PBEsol predicts that the (001) surface of RuO2 in P42/mnm (9.3 Å film) has a mean distance to the nearest neighbour of 1.887 Å, a distance between the film's outermost nuclei of 7.583 Å and a shortest distance between two atoms of 1.821 Å.
PET-OMat-S (machine-learned potential) gives Ti4CN3 in C2/m, monoclinic a bulk modulus of 262 GPa.
PET-OMat-S (machine-learned potential) gives PdRuIrNiSi8 in P2/m, monoclinic a volume of 15 Å³ per atom.
PET-MAD-S 1.6 (machine-learned potential) gives the (100) face of MgZnO2 in Pmn21, orthorhombic (6.5 Å thick film) a surface energy of 1.3 J/m².
r2SCAN predicts that a neutral Zn vacancy (next to 3 Pd and 9 Zn) in PdZn3 in P-6m2, hexagonal (supercell of 36 atoms) has a density of states within about 0.4 eV of the Fermi level of 0.349 states/eV per atom.
LDA gives the (11-20) surface of MgZn2O3 in P3m1 (8.0 Å film) a surface energy of 1.4 J/m².
PBEsol predicts that Si incorporated on the Sb sublattice in Ir2SbAsS2 in P21, monoclinic (1/4 substitution) has a substitution energy of 0.2 eV.
PBE+D3 gives the (0001) face of InGaO3 in R-3, rhombohedral (18.6 Å thick film) an ionization potential of 6.0 eV.
LDA gives the (100) surface of β-Ga2O3 in C2/m (11.9 Å film) an electron affinity of 5.2 eV. As measured, it has an electron affinity of 4 eV (single crystal, (100) face, photoemission spectroscopy).
MACE-MPA-0 (machine-learned potential) predicts that Zn2Cd2S3Se in Amm2 has a highest zone-centre vibration of the computed cell of 284.6 cm⁻¹ and an energy of mixing from Zn4S3Se and Cd4S3Se in the Amm2 structure of 14.39 meV/atom.
r2SCAN gives the (11-20) face of GaAlPSb in R3m, rhombohedral (4.2 Å thick film) an electron affinity of 3.7 eV.
LDA gives the (0001) face of β-Si3N4 (7.3 Å thick film) (remark: doubtful: it includes the strain energy of another functional's geometry) a surface energy of 3.1 J/m². In experiments on Si3N4 (phase not stated), the mean surface energy is 1.8 J/m² (powder, clean, not oxidised).